First-principles data

Within PBEsol, cubic BaF₂ (+2.4% [001] uniaxial strain) is found to have a calculated min. direct gap of 6.734 eV. Experiment gives unstrained BaF2 (Fm-3m) a smallest direct gap of 11.0 eV (far-UV reflectance).
Within LDA, Pd is found to have a N(E) within ~0.2 eV of EF of 2.071 states/eV per atom, an average vF of 2.995 10⁵ m/s, a G_Hill of 55.40 GPa, an E_VRH of 153.8 GPa, a C11 of 268.6 GPa and a C12 of 209.9 GPa. In experiments on it, the shear modulus is 43 GPa (polycrystal, 298 K, coarse-grained, ultrasonic), the Young's modulus is 113 GPa (fcc), the C11 is 224 GPa (fcc) and the C12 is 173 GPa (single crystal, 298 K).
Within SevenNet-0 (machine-learned potential), InBN2 [P-4m2] is found to have a volume of 10.3 Å^3/atom.
NbW [Pm3̄m] was studied in PBEsol, where its volumetric mass density equals 13.97 g/cm³, its average nearest-neighbor distance ⟨dNN⟩ equals 2.775 angstrom, its mean nearest-neighbour (NN) distance of niobium for a coordination number of 8 equals 2.775 angstrom and its mean nearest-neighbour (NN) distance of tungsten for a coordination number of 8 equals 2.775 angstrom.
Within PBEsol, Be₅Pt [F4̄3m] (fixed Be₅Co cell) is found to have a calculated bandgap energy of 0.21 eV.
Within PET-OMAD-S (machine-learned potential), ZrTaC2 [P4/mmm] is found to have a formation energy per atom of -0.85 eV/atom.
Within PET-OMat-S (machine-learned potential), BeAl₂C₂ [P3̄m1] (remark: without LO-TO splitting) is found to have a top zone-centre optical mode of 688 cm⁻¹.
Pt [Fm-3m] was studied in revPBE, where its N(E) within ~0.2 eV of EF equals 1.932 states/eV per atom and its average vF equals 3.984 10⁵ m/s.
ScInN₂ [P3m1] was studied in PBEsol, where its lattice parameter a equals 3.536 angstrom, its c equals 5.460 angstrom, its volumetric mass density equals 5.274 g/cm³ and its average nearest-neighbor distance ⟨dNN⟩ equals 2.111 angstrom.
Zr₂Ni [I4/mcm] was studied in PBE, where its volume equals 18.4 Å^3/atom. As measured, it has a volume of 18.47 Å³/atom (diffraction).
Within HSEsol, half-Heusler ScAuSn [F4̄3m] (P = 1 GPa) is found to have a calculated bandgap energy of 0.33 eV.
Within PBE, beta-Sn [I4₁/amd] (+3% biaxial strain parallel to (001)) is found to have a bare c-axis plasma frequency ωp,c of 8.166 eV, a product of resistivity and electron mean free path, averaged over directions of 8.331 10⁻¹⁶ Ω m², a (ρλ)_ab of 7.820 10⁻¹⁶ Ω m² and a c-axis resistivity scaling figure of merit (ρ0λ) of 9.585 10⁻¹⁶ Ω m².
Within PBEsol, antifluorite Na2Se [Fm-3m] (+1% biaxial strain in the (001) plane) is found to have a G_Hill of 14.97 GPa, an E_VRH of 37.11 GPa, a strain-induced change in total energy of 0.806 meV atom⁻¹, a direction-averaged in-plane stress σip (positive for tension) of 0.503 GPa and a VRH Poisson's ratio of 0.239.
TiVCN [P3m1] was studied in PBEsol, where its B0 equals 302 GPa.
Within PBE, bcc Li (P = 2 GPa) is found to have a N(E) within ~0.2 eV of EF of 0.466 states/eV per atom, an average vF of 8.300 10⁵ m/s, a G_Hill of 4.55 GPa, an E_VRH of 12.71 GPa, a C11 of 21.19 GPa and a C12 of 19.87 GPa. Experimentally, Li (Im-3m) at ambient pressure has a C12 of 11.4 GPa (300 K). Experimentally, Li (bcc, Im-3m) at ambient pressure has a Young's modulus of 11.5 GPa. Experimentally, Li (cubic, Im-3m) at ambient pressure has a C11 of 13.5 GPa (single crystal, 298 K, adiabatic). Experimentally, Li (β (bcc, A2), Im-3m) at ambient pressure has a shear modulus of 4.2 GPa.
Sr₂ZnAs₂ [I4/mmm] was studied in PBEsol (remark: without LO-TO splitting), where its top zone-centre optical mode equals 327 cm⁻¹.